TcVB$_{2}$ (Imma, orthorhombic)
functional: the RPA on formation and cohesion (on PBEsol's orbitals)
RPA energy of formation ΔE$_{f}$: -0.62 eV per atom
RPA atomization energy per atom: 6.33 eV per atom

Na$_{4}$Si$_{5}$N$_{8}$ (C2, monoclinic)
functional: the RPA on formation and cohesion (on PBEsol's orbitals)
RPA energy of formation ΔE$_{f}$: -0.95 eV per atom
RPA atomization energy per atom: 4.73 eV per atom

LaZrGe3 (P63/mmc)
functional: the RPA on formation and cohesion (on PBEsol's orbitals)
remark: from hcp Zr
RPA energy of formation ΔE$_{f}$: -0.75 eV per atom

Li2CaSn (Fm-3m)
functional: the RPA on formation and cohesion (on PBEsol's orbitals)
remark: from white Sn
RPA energy of formation ΔE$_{f}$: -0.55 eV per atom

Al$_{2}$Ni$_{2}$Si (P-3m1, trigonal)
functional: the RPA on formation and cohesion (on PBEsol's orbitals)
RPA energy of formation ΔE$_{f}$: -0.52 eV per atom

PtRhLaGeSi (P4/nmm, tetragonal)
functional: the RPA on formation and cohesion (on PBEsol's orbitals)
RPA energy of formation ΔE$_{f}$: -1.04 eV per atom

Zr2TcAl3 (P63/mmc)
functional: the RPA on formation and cohesion (on PBEsol's orbitals)
remark: from hcp Zr
RPA energy of formation ΔE$_{f}$: -0.56 eV per atom

ZrYN$_{2}$ (R-3m, rhombohedral)
functional: the RPA on formation and cohesion (on PBE's orbitals)
RPA energy of formation ΔE$_{f}$: -1.87 eV per atom
RPA atomization energy per atom: 6.76 eV per atom

GaAgPd$_{2}$ (Cmcm, orthorhombic)
functional: the RPA on formation and cohesion (on PBEsol's orbitals)
RPA energy of formation ΔE$_{f}$: -0.46 eV per atom
RPA atomization energy per atom: 3.57 eV per atom

LiSr2Mg2N3 (P3m1)
functional: the RPA on formation and cohesion (on PBEsol's orbitals)
RPA energy of formation ΔE$_{f}$: -0.67 eV per atom
RPA atomization energy per atom: 3.38 eV per atom

AlCuPt$_{2}$ (P4/mmm, tetragonal)
functional: the RPA on formation and cohesion (on PBEsol's orbitals)
RPA energy of formation ΔE$_{f}$: -0.74 eV per atom

CsNbCl$_{6}$ (cesium hexachloroniobate(V)) (F-43m, cubic)
functional: the RPA on formation and cohesion (on PBE's orbitals)
RPA energy of formation ΔE$_{f}$: -1.63 eV per atom
RPA atomization energy per atom: 3.38 eV per atom

Y$_{4}$P$_{3}$ (R-3m, rhombohedral)
functional: the RPA on formation and cohesion (on PBEsol's orbitals)
RPA energy of formation ΔE$_{f}$: -1.54 eV per atom
RPA atomization energy per atom: 5.28 eV per atom

Sb$_{2}$O$_{5}$ (antimony pentoxide) (C2/c, monoclinic)
functional: the RPA on formation and cohesion (on PBEsol's orbitals)
RPA energy of formation ΔE$_{f}$: -1.36 eV per atom
RPA atomization energy per atom: 3.85 eV per atom
lab value: formation enthalpy = -1007.5 kJ/mol, or -1.4917 eV/atom, cohesive energy = 4.2 eV per atom

ScPt2Al (Fm-3m)
functional: the RPA on formation and cohesion (on PBEsol's orbitals)
RPA energy of formation ΔE$_{f}$: -1.15 eV per atom

CrV$_{2}$Si (Ama2, orthorhombic)
functional: the RPA on formation and cohesion (on PBEsol's orbitals)
RPA energy of formation ΔE$_{f}$: -0.43 eV per atom
RPA atomization energy per atom: 4.95 eV per atom

Y$_{4}$SrBa$_{2}$O$_{9}$ (R3, rhombohedral)
functional: the RPA on formation and cohesion (on PBEsol's orbitals)
RPA energy of formation ΔE$_{f}$: -3.48 eV per atom
RPA atomization energy per atom: 6.16 eV per atom

InLi$_{3}$ (Fm-3m, cubic)
functional: the RPA on formation and cohesion (on PBEsol's orbitals)
remark: from fcc In
RPA energy of formation ΔE$_{f}$: -0.24 eV per atom

Li$_{4}$Ga$_{3}$H$_{16}$B (Cm, monoclinic)
functional: the RPA on formation and cohesion (on PBEsol's orbitals)
RPA energy of formation ΔE$_{f}$: -0.15 eV per atom
RPA atomization energy per atom: 2.52 eV per atom

Cu2MgSnS4 (I-42m)
functional: the RPA on formation and cohesion (on PBEsol's orbitals)
remark: from white Sn
RPA energy of formation ΔE$_{f}$: -0.75 eV per atom

MoZrSi (Pnma, orthorhombic)
functional: the RPA on formation and cohesion (on PBEsol's orbitals)
remark: from hcp Zr
RPA energy of formation ΔE$_{f}$: -0.74 eV per atom

Ca$_{2}$SrN$_{2}$ (P-3m1, trigonal)
functional: the RPA on formation and cohesion (on PBE's orbitals)
RPA energy of formation ΔE$_{f}$: -0.71 eV per atom
RPA atomization energy per atom: 3.54 eV per atom

pyrite-type ruthenium ditelluride
functional: the RPA on formation and cohesion (on PBEsol's orbitals)
RPA energy of formation ΔE$_{f}$: -0.41 eV per atom
RPA atomization energy per atom: 4.01 eV per atom
lab value: formation enthalpy = -121.1 kJ/mol (powder, 298.15 K, Knudsen effusion mass spectrometry at 860-1030 K)

SrGeN$_{2}$ (I-42d, tetragonal)
functional: the RPA on formation and cohesion (on PBEsol's orbitals)
RPA energy of formation ΔE$_{f}$: -0.64 eV per atom
RPA atomization energy per atom: 4.34 eV per atom